First-principles data

Calculations on YSc5N6 (Pmmm) (-1.6% biaxial strain in the (001) plane) with r2SCAN yield a theoretical direct gap Eg,dir of 0.265 eV.
Calculations on cubic AlCs3F6 (#225) (+0.5% uniaxial strain along [110]) with PBEsol yield an E_strained − E_unstrained of 0.047 meV atom⁻¹ and a σ (uniaxial, tension positive) of 0.067 GPa.
With PBEsol, we obtain for FeSi-type RuSi a formation energy per atom of -0.68 eV per atom. In the lab, RuSi (phase not stated) shows a formation enthalpy of -84.5 kJ/mol (298 K).
With LDA, we obtain for GaIn2ScO6 (#146) (-1.6% uniaxial strain along [11-20]) an E_strained − E_unstrained of 2.014 meV atom⁻¹ and a σ (uniaxial, tension positive) of -3.330 GPa.
Calculations on Ge3Si (#115) (-1% biaxial strain in the (100) plane) with Tersoff (force field) yield a lowest zone-centre optic mode frequency (negative when imaginary) of 167.8 cm-1.
Calculations on MoSeTe (#59) with r2SCAN (remark: doubtful) yield a me* of 0.56 m_0.
Calculations on Cd5Mg3O8 (#6) with PW91 yield a theoretical energy band gap of 0.61 eV.
Calculations on Pt2Ge (Pnma) with PBE yield a density of 16.02 g/cc, an average nearest-neighbor distance of 2.481 angstrom, a cell parameter a of 6.759 angstrom, a b-axis length of 3.485 angstrom, a cell length c of 8.145 angstrom and a mean bond length between the Pt site and its 13 nearest neighbours of 2.941 angstrom.
Calculations on Ge2Sc2SeTe4 (#8) with PBEsol yield a formation energy per atom of -0.72 eV per atom.
With WC, we obtain for AlCuNb2 (#47) (-1% biaxial strain in the (001) plane) a theoretical energy band gap of 0.00 eV.
Calculations on B2CS (R3m) (+2.4% biaxial strain in the (11-20) plane) with PBEsol yield an out-of-plane strain ε⊥ for the (11-20) orientation of -0.654 %.
Calculations on HfSiO4 (#65) (-1.2% biaxial strain in the (001) plane) with PET-MAD-S 1.6 (machine-learned potential) yield an E_strained − E_unstrained of 4.643 meV atom⁻¹ and a mean biaxial stress (tension positive) of -6.279 GPa.
With PBEsol, we obtain for cubic PbCsF3 (#221) (-1.5% uniaxial strain along [001]) a harmonic average of the effective mass of holes over crystal directions of 0.311 m_0, an E_strained − E_unstrained of 1.112 meV atom⁻¹ and a σ (uniaxial, tension positive) of -1.516 GPa.
With PBEsol, we obtain for MgZn2O3 (Cmc21) (Cmc21 order with 56% unlike pairs) a theoretical energy band gap of 1.48 eV. In experiments on MgZn2O3 (alloy, P63mc), the band gap is 3.99 eV (film, optical transmission).
Calculations on Ag3BSe3 (R-3c) with HSEsol yield a theoretical direct gap Eg,dir of 0.828 eV.
Calculations on Nb2YLaO8 (#5) (+3.38% shear strain between [001] and [010]) with LDA yield a theoretical energy band gap of 3.70 eV.
Calculations on Zn3Hg2SeTe4 (#44) (+1.5% biaxial strain in the (001) plane) with LDA yield a cell parameter a of 4.369 angstrom, a b-axis length of 4.387 angstrom, a cell length c of 29.91 angstrom, a density of 6.873 g/cc, an average nearest-neighbor distance of 2.624 angstrom and a smallest first-neighbour distance of zinc of 2.488 angstrom.
With r2SCAN, we obtain for Sb2TiAlO6 (#25) a DOS within ~0.2 eV of EF of 0.127 states/eV per atom, a spin polarisation in the vicinity of the Fermi level of 68.10 % and a maximum atom-resolved spin moment of 0.629 Bohr magnetons.
Calculations on Pd (at 7.5 GPa) with PBEsol yield a volume of 14.0 Å³ per atom. In experiments on Pd (Fm-3m) at ambient pressure, the volume is 14.71 Å³/atom (diffraction).
With PBE, we obtain for Sc2Hf2Co4Ge7 (I4/mmm) a net spin moment of 0.00 μB/atom.
Calculations on Cu4CoIrMoW (#38) (+1% biaxial strain in the (001) plane) with PET-OMat-S (machine-learned potential) yield a volume of 13.3 Å³ per atom.
Calculations on Ag (#229) with PET-OMat-S (machine-learned potential) yield an elastic tensor component C11 of 84.32 GPa, an elastic tensor component C12 of 90.93 GPa and an elastic tensor component C44 of 51.01 GPa.
Calculations on Zn4C3 (R-3m) with PBE yield a density of 5.587 g/cc, an average nearest-neighbor distance of 2.048 angstrom, a cell parameter a of 3.459 angstrom, a cell length c of 25.60 angstrom and a first-shell ⟨d⟩ at the Zn site of 2.100 angstrom.
Calculations on 1T-HfSe2 (#164) (+3% biaxial strain in the (0001) plane, other dimensions held) with PBE+D3(BJ) yield an average nearest-neighbor distance of 2.691 angstrom, a smallest first-neighbour distance of hafnium of 2.691 angstrom and a maximum first-shell Hf–neighbour separation r_max of 2.691 angstrom.